Computed values

high-pressure clinoenstatite (MgSiO3) [C2/c], -0.75% biaxial strain in the (001) plane / r2SCAN meta-GGA / volume 10.0 Å³/atom; vs lab value: unstrained MgSiO3 (Pbca): volume 10.41 Å³/atom (diffraction)
MgBi2O6 [No. 136], biaxial ε_∥ = -0.5%, (001) plane / r2SCAN meta-GGA / volume 12.6 Å³/atom
ordered CaAuP0.5Sb0.5 [No. 156], under 4 GPa / MACE-MPA-0 (machine-learned potential) / volume 22.1 Å³/atom
CaScPt2 [No. 38] / DFT (PBEsol) / volume 19.9 Å³/atom
Ir, biaxial ε_∥ = +1.6%, (111) plane / vdW-DF2 / volume 16.2 Å³/atom; vs lab value: unstrained Ir (Fm-3m): volume 14.15 Å³/atom (diffraction)
SrAl2O4 [No. 40] / r2SCAN meta-GGA / volume 13.8 Å³/atom; vs lab value: SrAl2O4 (P21): volume 13.71 Å³/atom (diffraction)
PNS [No. 145] / DFT (PBEsol) / volume 16.1 Å³/atom
LiInS2 [No. 164] / DFT (PBEsol) / volume 18.4 Å³/atom; vs lab value: LiInS2 (Pna21): volume 22.43 Å³/atom (diffraction)
chalcopyrite CdSnP2 / r2SCAN meta-GGA / volume 25.5 Å³/atom
HfNb3O6 [No. 148] / DFT (PBEsol) / volume 13.7 Å³/atom
TaHfMoRh [P4mm] / PET-OMat-S (machine-learned potential) / volume 17.1 Å³/atom
CaMgS2O8 [No. 148] / PET-MAD-S 1.6+D3(BJ) (machine-learned potential) / volume 10.9 Å³/atom
RhCu2Al [F-43m] / MS-PBEl / volume 12.6 Å³/atom
ordered Ca2IrIn0.5Ga0.5N [No. 139] / r2SCAN meta-GGA / volume 19.4 Å³/atom
CaPtP [No. 194] / DFT-LDA / volume 18.9 Å³/atom
KTlHfF6 [P312] / vdW-DF3-opt2 / volume 19.5 Å³/atom
ordered Mn3In0.5Ga0.5C [No. 225], +2% uniaxial deformation along [001] / DFT (PBEsol) / volume 11.2 Å³/atom
CsScS2O8 [P-3m1] / HSE06 hybrid DFT / volume 17.4 Å³/atom
TiAu3 [No. 166] / r2SCAN meta-GGA / volume 17.5 Å³/atom
Mo4Cu3Pt [No. 35] / DFT (PBEsol) / volume 13.8 Å³/atom
Al3AsSb2 [No. 119] / PET-OMat-S+D3(BJ) (machine-learned potential) / volume 26.9 Å³/atom
Pd2AgB [R3m] / r2SCAN meta-GGA / volume 14.1 Å³/atom
MgO2 [Pa-3], +1.5% uniaxial strain along [001] / MACE-MPA-0 (machine-learned potential) / volume 9.9 Å³/atom
pyrite-type RuTe2, under 1 GPa / DFT (PBEsol) / volume 21.7 Å³/atom; vs lab value: RuTe2 (Pa-3) at ambient pressure: volume 21.75 Å³/atom (diffraction)
orthorhombic CsPbBr3 [No. 62], +0.8% uniaxial deformation along [010] / DFT (PBEsol) / volume 36.8 Å³/atom; vs lab value: unstrained CsPbBr3 (Pnma): volume 39.83 Å³/atom (diffraction)
Ga5Al2SbAs6 [No. 160], +3% uniaxial deformation along [11-20] / r2SCAN meta-GGA / volume 24.0 Å³/atom
ordered InAs0.75Sb0.25 [No. 160], biaxial ε_∥ = -1.5%, (0001) plane / GFN1-xTB (tight binding) / volume 29.3 Å³/atom
ordered Al0.5In0.5Se [No. 123] / SOGGA / volume 22.0 Å³/atom
SnSi2 [No. 119], under 2 GPa / PET-OMAD-S (machine-learned potential) / volume 23.7 Å³/atom
ZrPtGe [F-43m], -4.5% biaxial strain in the (001) plane / DFT (PBEsol) / volume 18.5 Å³/atom; vs lab value: unstrained ZrPtGe (Pnma): volume 16.91 Å³/atom (295 K, diffraction)
PbTiSe3 [No. 99] / HSE06 hybrid DFT / volume 28.6 Å³/atom
In4NAs3 [No. 25] / r2SCAN meta-GGA / volume 24.6 Å³/atom